Computed values

Compound; Symmetry; Theory; Result; observed
AlCrF5; Immm; r2SCAN+U; average spin moment m_s per Cr site including the moments it induces 4 μ_B; -
AgNi₂Sc₂; P4/mbm; r²SCAN; "unscreened intraband plasma energy 4.09 eV; lowest unscreened intraband plasma energy over electric-field directions 3.98 eV; lowest plasmon energy ħω_pl 12.02 eV; −Re(ε)/Im(ε) at a wavelength of 633 nm 0.23; solar absorptance of an opaque sample 38 %; VLT (10 nm film) 28 %"; -
HI₆Np; C2/m; r2SCAN+rVV10; CBM effective mass 3.80 mₑ; -
Mg₅Si₂Sn₂; Cmce; r²SCAN; "interband contribution to ε_2 at 0.5 eV 44; interband contribution to ε_2 at 0.75 eV 33; interband contribution to ε_2 at 1 eV 27; interband contribution to ε_2 at 1.25 eV 26; interband contribution to ε_2 at 1.5 eV 37; interband contribution to ε_2 at 2 eV 31"; -
As₂Ba₅OP; Cmc2₁; r2SCAN+rVV10 shifted to the HSE06 gap; "a-axis refractive index at 589 nm 3.27; n (E ∥ b, λ = 589 nm) 3.13; refractive index along the c axis at 589 nm 2.83"; -
BiPdY₄; P2₁/m; r²SCAN; "yttrium 4d occupation number per atom 2.0; barycentre of the filled part of the Y 4d band referenced to the Fermi energy -1.60 eV; palladium 4d occupation number per atom 9.2; barycentre of the filled part of the Pd 4d band referenced to the Fermi energy -3.72 eV; bismuth 6s occupation number per atom 1.6; barycentre of the filled part of the Bi 6s band referenced to the Fermi energy -11.35 eV"; -
AcCuLaO₄; I4mm; r2SCAN+U; calculated band-gap energy 1.61 eV; -
delta-B₃BiO₆; -; r2SCAN shifted to the HSE06 gap + SOC; "n(0) 2.04; ε_inf 4.18; index of refraction n for 589 nm light 2.09; long-wavelength Δn 0.033; birefringence Δn at 589 nm 0.040; Abbe number V_d 28"; "B3BiO6 (C2): refractive index 1.917 (single crystal, at 1064 nm, greatest principal value, 298 K); B3BiO6 (monoclinic, C2): electronic permittivity 2.9 (single crystal, along b, 300 K, polarized IR reflectivity)"
Ba₂O₆PoPu; C2/m; r²SCAN; net magnetization 0.28 T; -
Pd₂YZr; P4/mmm; r²SCAN; "interband contribution to ε_2 at 3 eV 5.0; interband contribution to ε_2 at 5 eV 11"; -
As₂FeO₈Y; I-4m2; HSE; highest Fe on-site moment magnitude within atom-centered spheres 4.21 μ_B; -
AgCuSi₂Y; I-4m2; r²SCAN; "hyperbolic bandwidth 0.00 eV; mean imaginary dielectric constant ε₂ due to interband transitions at wavelengths of 800 to 2500 nm 26"; -
AuPd₈; I4/mmm; r²SCAN; "R(450 nm) 64 %; R(550 nm) 69 %; R(633 nm) 71 %; R(650 nm) 72 %"; -
AcNaSe₂; I4₁/amd; r2SCAN+rVV10; volume 30.3 A^3/atom; -
alpha-Mn₂O₇V₂; -; r2SCAN+U; "valence-band hole effective mass at an angle of 9° to the reciprocal axis a* 2.3 mₑ; hole effective mass along a direction 12° from [011] 5.5 mₑ; hole effective mass at 27° from the normal to the ac plane 16 mₑ"; -
C18H13NO4; P-1; r2SCAN + SOC; "valence-band spin-splitting energy 0.00 meV; α (VB spin splitting) 0.00 eV Å; spin-orbit-induced spin splitting in the conduction band 0.00 meV; conduction-band spin-splitting constant α 0.00 eV Å"; -